{"compound": "Au5Pt", "space_group": "#12", "system": "at a pressure of 8 GPa", "method": "r²SCAN", "remark": "without LO-TO splitting", "highest phonon wavenumber at q = 0 (without LO–TO splitting) [cm-1]": 174}
{"compound": "zinc oxide", "space_group": "#160", "observed": "ZnO (P63mc): highest zone-centre phonon 552 cm⁻¹ (the silent B1 mode, at 10 K, by inelastic neutron scattering, on a single crystal)", "method": "PBEsol", "remark": "without LO-TO splitting", "highest phonon wavenumber at q = 0 (without LO–TO splitting) [cm-1]": 539}
{"compound": "cadmium diarsenide", "space_group": "#98", "system": "uniaxial [110] strain of -1.5%", "method": "HSE06", "remark": "without LO-TO splitting", "highest phonon wavenumber at q = 0 (without LO–TO splitting) [cm-1]": 266}
{"compound": "In3PtLa", "space_group": "#107", "system": "under biaxial strain of +2% in the (001) plane, other dimensions fixed", "method": "PBEsol", "remark": "without LO-TO splitting", "highest phonon wavenumber at q = 0 (without LO–TO splitting) [cm-1]": 180}
{"compound": "Ag2CdI4", "space_group": "I-42m", "system": "+2.4% biaxial strain in the (100) plane", "method": "HISS", "remark": "without LO-TO splitting", "highest phonon wavenumber at q = 0 (without LO–TO splitting) [cm-1]": 142}
{"compound": "silver plumbite", "space_group": "#15", "system": "biaxially strained by -1.2% in the (010) plane", "method": "r²SCAN", "remark": "without LO-TO splitting", "highest phonon wavenumber at q = 0 (without LO–TO splitting) [cm-1]": 494}
{"compound": "La2TaNb3Au4", "space_group": "C222", "method": "HSE06", "remark": "without LO-TO splitting", "highest phonon wavenumber at q = 0 (without LO–TO splitting) [cm-1]": 189}
{"compound": "Pd5AuCu2", "space_group": "I4/mmm", "method": "EAM (force field)", "remark": "without LO-TO splitting", "highest phonon wavenumber at q = 0 (without LO–TO splitting) [cm-1]": 222}
{"compound": "PbHfGe2O8", "space_group": "#47", "method": "PET-MAD-S 1.6 (machine-learned potential)", "remark": "without LO-TO splitting", "highest phonon wavenumber at q = 0 (without LO–TO splitting) [cm-1]": 790}
{"compound": "ordered TiTa0.5Nb0.5C2", "space_group": "#99", "method": "PBEsol", "remark": "without LO-TO splitting", "highest phonon wavenumber at q = 0 (without LO–TO splitting) [cm-1]": 668}
{"compound": "ordered In0.25Al0.75P0.5Sb0.5", "space_group": "#160", "system": "biaxially strained by +1.5% in the (0001) plane", "method": "PBEsol", "remark": "without LO-TO splitting", "highest phonon wavenumber at q = 0 (without LO–TO splitting) [cm-1]": 420}
{"compound": "Fe3PtCo2", "space_group": "Cmmm", "method": "MACE-MPA-0 (machine-learned potential)", "remark": "doubtful: it relaxed to a cell whose proportions differ from the given one's by over 8%; without LO-TO splitting", "highest phonon wavenumber at q = 0 (without LO–TO splitting) [cm-1]": 231}
{"compound": "SrCa2F6", "space_group": "P-31m", "system": "+0.8% biaxial strain in the (0001) plane", "method": "PET-OMat-S (machine-learned potential)", "remark": "without LO-TO splitting", "highest phonon wavenumber at q = 0 (without LO–TO splitting) [cm-1]": 372}
{"compound": "ScBiS", "space_group": "P4/nmm", "method": "LDA", "remark": "without LO-TO splitting", "highest phonon wavenumber at q = 0 (without LO–TO splitting) [cm-1]": 324}
{"compound": "CuAgF6", "space_group": "#149", "method": "HSE06", "remark": "without LO-TO splitting", "highest phonon wavenumber at q = 0 (without LO–TO splitting) [cm-1]": 528}
{"compound": "In4ScLuS8", "space_group": "#12", "method": "PET-MAD-S 1.6 (machine-learned potential)", "remark": "without LO-TO splitting", "highest phonon wavenumber at q = 0 (without LO–TO splitting) [cm-1]": 299}